Simulation summary

Compound & Space group & System & experiment & Theory & Result \\
\hline
tetragonal FeCu3 intermetallic & P4/mmm & - & - & PBEsol & lattice constant a 3.531 Å; lattice constant c 3.679 Å; density 8.925 g/cm³; mean distance to the nearest neighbour 2.497 Å \\
trigonal ordered In0.125Ga0.875Se0.75S0.25 & P3m1 & under an applied pressure of 0.5 GPa & - & r2SCAN+D3(BJ) & lattice constant a 3.732 Å; lattice constant c 31.74 Å; density 4.949 g/cm³; mean distance to the nearest neighbour 2.440 Å; shortest distance from Ga to its first shell of neighbours 2.371 Å; longest distance from Ga to its first shell of neighbours 2.600 Å \\
α-B6O & - & under an applied pressure of 2 GPa & B6O (B4C type, R-3m) at ambient pressure: density 2.65 g/cm³ (powder, calculated from cell for B12O2, X-ray density); B6O (R-3m) at ambient pressure: a = 5.367, c = 12.325 Å & r2SCAN & lattice constant a 5.364 Å; lattice constant c 12.23 Å; density 2.642 g/cm³; mean distance to the nearest neighbour 1.572 Å; shortest distance from O to its first shell of neighbours 1.488 Å; longest distance from O to its first shell of neighbours 1.488 Å \\
zircon-type O4VY & - & under an applied pressure of 6 GPa & O4VY (zircon, I41/amd) at ambient pressure: a = 7.118, c = 6.289 Å (293 K, diffraction), density 4.25 g/cm³ (calculated from X-ray cell) & r2SCAN & lattice constant a 7.024 Å; lattice constant c 6.239 Å; density 4.398 g/cm³; mean distance to the nearest neighbour 1.793 Å; shortest distance from V to its first shell of neighbours 1.701 Å; longest distance from V to its first shell of neighbours 1.701 Å \\